Simulation summary

crystal, space group, case, measured, method, result
alpha-Al4C4Si, -, "+3% uniaxial strain along [1-100], other dimensions held", "unstrained Al4C4Si (hexagonal wurtzite-type Al4C4Si, P63mc): smallest direct gap 3.2 eV (phase modulated spectroscopic ellipsometry)", r2SCAN meta-GGA, computed smallest valence-to-conduction band gap at the same k-point 2.053 eV
bromine, "P2_1/c, no. 14", -, -, r²SCAN+D3(BJ), computed smallest valence-to-conduction band gap at the same k-point 1.534 eV
Al2Cd2S6Zn, "P1, no. 1", -, -, HSE06 hybrid DFT, computed smallest valence-to-conduction band gap at the same k-point 3.320 eV
orthorhombic silicon disulfide, "Ibam, no. 72", +3.6% shear strain between [100] and [010], -, HSE06+D3(BJ), computed smallest valence-to-conduction band gap at the same k-point 4.266 eV
ClSbSe, "C2/m, no. 12", +2% biaxial strain in the (100) plane, -, r²SCAN+rVV10, computed smallest valence-to-conduction band gap at the same k-point 1.559 eV
In2Al2NP3, Pmm2, "+3% uniaxial strain along [010], other dimensions held", -, HSE06 hybrid DFT, computed smallest valence-to-conduction band gap at the same k-point 0.768 eV; strain energy 9.447 meV/atom; applied uniaxial stress (σ > 0 for tension) 4.936 GPa
Ba2ScAuO6, Fm-3m, -, -, HSE06 hybrid DFT, computed smallest valence-to-conduction band gap at the same k-point 2.938 eV
copper zinc silicon sulfide, "Pc, no. 7", +2% uniaxial strain along [100], "unstrained Cu2ZnSiS4 (wurtz-stannite, Pmn21): smallest direct gap 3.48 eV (single crystal, E parallel to c, extrapolated to 0 K, piezoreflectance)", HSE06 hybrid DFT, computed smallest valence-to-conduction band gap at the same k-point 2.942 eV; strain energy 3.041 meV/atom; applied uniaxial stress (σ > 0 for tension) 2.661 GPa
AsF2S2Sb, "Pmn2_1, no. 31", -, -, DD-r²SCANH, computed smallest valence-to-conduction band gap at the same k-point 2.396 eV
Na2O4PTl, "Imm2, no. 44", -, -, evGW@r²SCAN, computed smallest valence-to-conduction band gap at the same k-point 6.092 eV
laughing gas, "Pnma, no. 62", -, -, PBEsol+D3(BJ), computed smallest valence-to-conduction band gap at the same k-point 5.947 eV
S2Sb, "C2/m, no. 12", -1% biaxial strain in the (001) plane, -, SCAN+rVV10, computed smallest valence-to-conduction band gap at the same k-point 0.866 eV